formula  symmetry  system  experimental value  theory  remark  result
Al3NAsSb  No. 8  neutral Al vacancy (site 1 of 6), 36-atom cell  -  PBEsol  -  density of states within about 0.4 eV of the Fermi level 0.197 states/eV per atom
double perovskite LiLa2SbO6  -  neutral H interstitial, 40-atom cell  -  r2SCAN+rVV10  -  calculated widest gap near the Fermi level 3.178 eV; calculated gap between filled and empty levels 0.789 eV
KBiO2  No. 15  (100) facet, 12.8 Å film  -  PBEsol  -  ionization potential 5.22 eV
Ca2SnS2O2  No. 55  -  -  SCAN  doubtful: it includes the strain energy of another functional's geometry  energy of formation -1.97 eV per atom
Pd5SnTe2  I4/mmm  -  -  rVV10  -  lowest optical phonon at the zone centre (negative if imaginary) 56.21 cm⁻¹
In2BiTe  No. 63  (110) facet, 9.1 Å film  -  LDA  doubtful: it includes the strain energy of another functional's geometry  surface energy 0.37 J/m²
Zr2Se  No. 194  S replacing Se, 1 in 8  -  HSE12s  -  density of states within about 0.4 eV of the Fermi level 0.473 states/eV per atom
CuInSnSe4  Imma  -  -  PBEsol  -  density of states within about 0.4 eV of the Fermi level 0.295 states/eV per atom
Fe2Hf3Si4  No. 12  (010) facet, 3.9 Å film  -  r2SCAN  -  mean distance to the nearest neighbour 2.453 Å; distance between the film's outermost nuclei 2.345 Å; shortest distance between two atoms 2.338 Å
CdSnPAs  No. 1  Se replacing P, 1 in 10  -  HSE06  doubtful: it includes the strain energy of another functional's geometry  substitution energy -0.04 eV
Mn3Ge  No. 223  -  Mn3Ge (phase not stated): band gap 0 eV (a metal, no gap)  HSEsol  -  calculated band gap 0.00 eV
K2NiF4-type Ca2SiO4  I4/mmm  V substituting for Si, 1 in 9  -  r2SCAN+D3(BJ)  -  substitution energy 1.08 eV
Ca2CrN3  No. 2  (100) facet, 9.4 Å film  -  TASK  -  ionization potential 2.02 eV
Pd5Ge  No. 12  Pt replacing Pd (next to 2 Ge and 9 Pd), 1 in 30  -  r2SCAN  -  density of states within about 0.4 eV of the Fermi level 0.662 states/eV per atom
Cd5HgSeTe5  P3m1  neutral Te interstitial, 36-atom cell, from the pure elements  -  r2SCAN  -  defect formation energy 1.21 eV
Zr5Zn  No. 123  In replacing Zn, 25% In  -  LDA  -  density of states within about 0.4 eV of the Fermi level 1.081 states/eV per atom
BaAuZnIn  No. 160  (11-20) facet, 4.5 Å film  -  LDA  -  density of states within about 0.2 eV of the Fermi level 0.528 states/eV per atom
TaNb2Mo5  No. 139  (100) facet, 11.2 Å film  -  HSE12s  doubtful: it includes the strain energy of another functional's geometry  surface energy 3.09 J/m²
rocksalt hafnium carbide  -  -  -  LDA  -  density of states within about 0.4 eV of the Fermi level 0.146 states/eV per atom
PbSn2Te3  No. 71  (010) facet, 6.3 Å film  -  HISS+SOC  -  calculated smallest direct gap 0.833 eV
Sr2MgAu4Ge3  C222  Sn substituting for Ge (4-fold site), 1 in 9  -  LDA  doubtful: it includes the strain energy of another functional's geometry  substitution energy -0.28 eV
Li2Cd2Ti  P4/m  -  -  SevenNet-0 (machine-learned potential)  -  shear modulus (Hill average) 13.16 GPa; Young's modulus (Hill average) 35.24 GPa; elastic constant C11 60.96 GPa; elastic constant C12 21.10 GPa; elastic constant C13 29.09 GPa; elastic constant C33 47.09 GPa
Au6CuIn3  No. 148  Pd replacing Au (next to 5 Au, 1 Cu and 5 In), 1 in 24  -  MACE-MPA-0 (machine-learned potential)  -  substitution energy -0.48 eV
CrMoAs2  No. 26  (010) facet, 12.5 Å film  -  HSEsol  -  density of states within about 0.2 eV of the Fermi level 0.390 states/eV per atom
CsCl-type YbIr  -  (110) facet, 6.9 Å film  -  r2SCAN  -  surface energy 1.57 J/m²
In4PAs3  No. 166  (11-20) facet, 5.9 Å film  -  HSE06  -  calculated band gap 0.00 eV
Be17Zr2  R-3m  Y substituting for Zr, 1 in 4  -  HSE06  -  density of states within about 0.4 eV of the Fermi level 0.138 states/eV per atom
Ba2SiO2S2  No. 11  (010) facet, 15.1 Å film  -  r2SCAN  -  electron affinity 1.95 eV
Ti6AuGa5  No. 71  -  -  HSE06  -  density of states within about 0.4 eV of the Fermi level 0.584 states/eV per atom
lithium peroxide  No. 62  -  LiO (P63/mmc): optical gap 3.0 eV (powder, 295 K, UV/Vis diffuse reflectance)  LDA  -  calculated band gap 2.18 eV
Ba2Au3Sn4As  No. 115  neutral As on the Sn site (site 3 of 3), 30-atom cell, from the pure elements  -  PET-MAD-S 1.6 (machine-learned potential)  -  defect formation energy 0.18 eV
SrAuSi  No. 156  neutral Si vacancy, 54-atom cell  -  optB88-vdW  -  density of states within about 0.4 eV of the Fermi level 0.540 states/eV per atom